Computed values

- MgMnO3 ilmenite: HSE06 hybrid DFT calculated band gap 4.3 eV
- antiperovskite Mg3SbN: HSE06 hybrid DFT calculated band gap 1.4 eV; vs measured: Mg3SbN (Pm-3m): smallest direct gap = 1.3 eV (film, 295 K, optical absorption onset)
- BaIBr (Pnma): r2SCAN+rVV10 calculated band gap 3.9 eV; vs measured: optical gap = 5.35 eV (exciton peak in VUV luminescence excitation spectrum)
- LiAlSe2 (Pna21): HSE06 hybrid DFT calculated band gap 4.2 eV; vs measured: band gap = 3.6 eV (powder, optical band gap)
- Sr5Cr3F19 (P1): HSE06 hybrid DFT calculated band gap 4.7 eV
- La5SbTe5 (C2/m): r2SCAN+rVV10 calculated band gap 0.0 eV
- zincblende MgTe: G0W0 with spin-orbit coupling calculated band gap 3.9 eV; vs measured: band gap = 3.6 eV
- AsSeS (C2/m): r2SCAN+rVV10 calculated band gap 0.3 eV
- Mg2Pt3O8 (R-3m): HSE06 hybrid DFT calculated band gap 3.5 eV
- GeMoO4 (I41md): r2SCAN0 calculated band gap 1.7 eV
- Ca5O4(OH)2 (P-3m1): HSE06 hybrid DFT calculated band gap 5.6 eV
- Sr(N3)2 (Fddd): r2SCAN meta-GGA calculated band gap 4.1 eV
- CdInAsS (R3m): HSE06 hybrid DFT calculated band gap 0.9 eV
- BiCuS2 (Pnma): HSE06 with spin-orbit coupling calculated band gap 1.1 eV; vs measured: band gap = 1.65 eV (approximate value)
- Mg2Al2S5 (P-3m1): HSE06 hybrid DFT calculated band gap 2.9 eV
- Hf3Ga5 (Cmcm): r2SCAN meta-GGA calculated band gap 0.0 eV